DFT results

PBEsol+D4 gives CsRbH2 in R3m a static permittivity of 8. LDA predicts that 2H-SnS2 in P-3m1 has a volume of 22 Å³/atom. r²SCAN predicts that PdPtF6 in R-3 (+1% uniaxial strain along [0001]) has a density of states within about 0.2 eV of the Fermi level of 1.093 states/eV per atom. PBEsol gives Cd₃Zn₂SeS₄ in Cm (remark: doubtful) a static permittivity of 10. LDA predicts that Rb2P5N in Fmmm (remark: doubtful: the cell and its end members may not have kept one structure) has an energy of mixing from RbN3 and RbP3 in the I4/mcm structure of -15.23 meV/atom. MACE-MPA-0 (machine-learned potential) gives Pd₃Nb₂ in Immm a shear modulus (Hill average) of 71.97 GPa, a Young's modulus (Hill average) of 190.3 GPa, a Poisson's ratio (Hill average) of 0.322, a longitudinal speed of sound in a polycrystal of 5.135 km/s, a transverse speed of sound in a polycrystal of 2.629 km/s and an elastic Debye temperature of 347.2 K. DD-RSH-CAM predicts that Rb3K3OTe2 in Fmm2 has a calculated band gap of 2.9 eV. HSE06 gives KC in Immm a calculated smallest direct gap of 4.553 eV. PBEsol gives GaGeP in P3m1 a volume of 21 Å³/atom. N12 gives tiemannite (mercury(II) selenide) (-1.5% uniaxial strain along [111]) a volume of 29 Å³/atom. In the lab, unstrained HgSe (F-43m) shows a volume of 28.15 Å³/atom (diffraction). WC gives In₂Au in I4/mcm a volume of 22 Å³/atom. As measured, In2Au (Fm-3m) has a volume of 22.91 Å³/atom (diffraction). PET-OMAD-S (machine-learned potential) gives In₂Pd in Fm3̄m a bulk modulus of 82 GPa. HSE06 gives AgNi₇ in Fm3̄m (on the lattice of Pd7Ag) a net moment of 0.7 μB/atom. r²SCAN gives ScRhZn4 in F-43m (+2.4% uniaxial strain along [001]) a density of 7.796 g/cm³, a mean distance to the nearest neighbour of 2.590 Å, a shortest distance from Sc to its first shell of neighbours of 2.906 Å, a longest distance from Sc to its first shell of neighbours of 3.049 Å and a mean transverse strain of -0.504 %. PBEsol predicts that HfSi₂GeO₈ in Cmm2 (remark: doubtful: two programs disagree under PBEsol) has a static permittivity of 34. r²SCAN+D3(BJ) gives In₂Rb₂SiGe₃O₁₂ in P1 a mean electron mass of 0.35 m_e. r²SCAN predicts that Au₂IrMg₃ in P4/mmm has a resistivity times mean free path, ρλ (along c) of 11.17 10⁻¹⁶ Ω m². PBEsol predicts that BaSrNi4 in Immm has an energy of formation of 0.1 eV/atom. PBEsol predicts that PdIrYLa in F4̄3m has a calculated band gap of 0.0 eV. PBEsol predicts that ZrLiNO in Pmmn (on the lattice of LiTiNO) has a mean distance to the nearest neighbour of 2.019 Å and a mean distance from the Zr site to its 6 nearest neighbours of 2.085 Å. WC predicts that NiRh₂ScB in P4/mmm has a volume of 13 Å³/atom. PBEsol predicts that InCdCsBr₂Cl₄ in C2 has a mean electron mass of 0.61 m_e. MS-PBEl predicts that NiSnF6 in R-3 has a calculated band gap of 2.8 eV. HISS gives AlAuSe₂ in I4̄2d a calculated band gap of 1.6 eV.